IrSiSe (space group No. 14), fixed IrSiTe cell
functional: HSE06
calculated smallest direct gap: 1.594 eV

Ba5Mg (space group P4/mmm)
functional: HSE06
calculated band gap: 0.0 eV

V2MoCr (space group F-43m)
functional: r2SCAN
volume: 13 Å³ per atom

MnTaGaC (manganese tantalum gallium carbide) (space group No. 164)
functional: MACE-MPA-0 (machine-learned potential)
bulk modulus: 169 GPa

BaSrAgAuO4 (space group P-1)
functional: r2SCAN+D4
mean electron effective mass: 0.44 electron masses

AgAuBr2Cl2 (space group P-1), -3% biaxial strain in the (001) plane
functional: rVV10
calculated smallest direct gap: 0.223 eV

InSiP (space group No. 160)
functional: PET-MAD-S 1.6 (machine-learned potential)
formation energy: -0.2 eV per atom

InGa3Te3S (space group No. 156), under an applied pressure of 1.5 GPa
functional: DD-PBE0
calculated smallest direct gap: 1.133 eV

SiCN2 (space group No. 31), (001) in-plane biaxial strain of +3%
functional: r2SCAN+D3(BJ)-ATM
mean electronic relative permittivity: 5.198
long-wavelength refractive index (mean over directions): 2.280

Rh3AuAl4 (space group P4/mmm)
functional: PBEsol
bulk modulus: 188 GPa

RbSnAs (rubidium tin arsenide) (space group No. 160)
functional: r2SCAN
remark: without LO-TO splitting
highest zone-center phonon frequency: 215 cm⁻¹

ordered Rb0.5Li0.5I (space group No. 71)
functional: PBEsol
mean electronic relative permittivity: 3.187
long-wavelength refractive index (mean over directions): 1.785

AgHfSb (space group P4/nmm)
functional: PBEsol
formation energy: -0.2 eV per atom

MoRuNiAl (space group F-43m)
functional: r2SCAN
remark: without LO-TO splitting
highest zone-center phonon frequency: 312 cm⁻¹

intermetallic LuAl (space group No. 221), uniaxial strain ∥ [001]: -0.8%
functional: HSE06
density of states within about 0.2 eV of the Fermi level: 0.338 states/eV per atom
mean Fermi velocity: 8.041 10⁵ m/s
energy relative to the unstrained cell: 0.311 meV/atom
uniaxial stress, positive in tension: -0.522 GPa

Sn6SiO8 (space group No. 216), under an applied pressure of 5 GPa
functional: PBEsol
volume: 17 Å³ per atom
measured: Sn6SiO8 (P63mc) at ambient pressure: volume = 18.77 Å³/atom (diffraction)

PdPtS2 (palladium platinum sulfide) (space group No. 47)
functional: LAK
calculated band gap: 0.4 eV

intermetallic Mn3Fe (space group No. 221)
functional: GW (G0W0 from PBEsol)
density of states within about 0.4 eV of the Fermi level: 1.497 states/eV per atom

Ga3Al3TeSe2S3 (space group No. 157), (0001) in-plane biaxial strain of -2%
functional: HSE06+D3(BJ)
calculated band gap: 1.7 eV

Sc4InAlN6 (space group C2/m)
functional: SCAN+rVV10
calculated smallest direct gap: 2.065 eV

2H-tungsten(IV) telluride, (0001) in-plane biaxial strain of +2.4%
functional: r2SCAN+rVV10
lowest optical phonon at the zone centre (negative if imaginary): 21.20 cm⁻¹

Cs3SO4H (space group P-43m)
functional: MS2
volume: 24 Å³ per atom

intermetallic Mg6La4CdAg (space group No. 42)
functional: r2SCAN
formation energy: -0.2 eV per atom

Al4PAs2Sb (space group No. 160)
functional: PET-OMAD-S (machine-learned potential)
volume: 24 Å³ per atom

SrNiH6 (strontium nickel hydride) (space group No. 166)
functional: AM05
volume: 9 Å³ per atom

Al4GaN3O3 (space group Pmm2)
functional: LDA
energy of mixing from Al5N3O3 and Ga5N3O3 in the Pmm2 structure: -40.47 meV/atom

intermetallic Ti3RuZn4 (space group No. 123)
functional: PBEsol+DMFT
largest lasting moment of a d shell in the paramagnet: 0.548 μB
largest instantaneous moment of a d shell: 1.801 μB
mass enhancement of the quasiparticles: 1.313

PbLaZnNbO6 (space group R3)
functional: PBEsol
remark: doubtful
mean electron effective mass: 1.39 electron masses

KPtO6I (space group No. 149)
functional: MACE-MPA-0+D3(BJ) (machine-learned potential)
elastic constant C44: 18.37 GPa
Poisson's ratio (Hill average): 0.278
longitudinal speed of sound in a polycrystal: 4.065 km/s
transverse speed of sound in a polycrystal: 2.255 km/s
elastic Debye temperature: 299.2 K

Sr4TeSe3 (space group P4/mmm)
functional: SevenNet-l3i5 (machine-learned potential)
elastic constant C44: 12.80 GPa
Poisson's ratio (Hill average): 0.289
longitudinal speed of sound in a polycrystal: 3.703 km/s
transverse speed of sound in a polycrystal: 2.016 km/s
elastic Debye temperature: 208.7 K

Sc6As2PS3 (space group No. 12)
functional: HSE06
volume: 19 Å³ per atom

Mg4IrPdGe2 (magnesium iridium palladium germanide) (space group No. 187)
functional: PBEsol
density of states within about 0.2 eV of the Fermi level: 0.175 states/eV per atom
shear modulus (Hill average): 57.18 GPa
Young's modulus (Hill average): 143.4 GPa
elastic constant C11: 211.7 GPa
elastic constant C12: 106.9 GPa
elastic constant C13: 31.34 GPa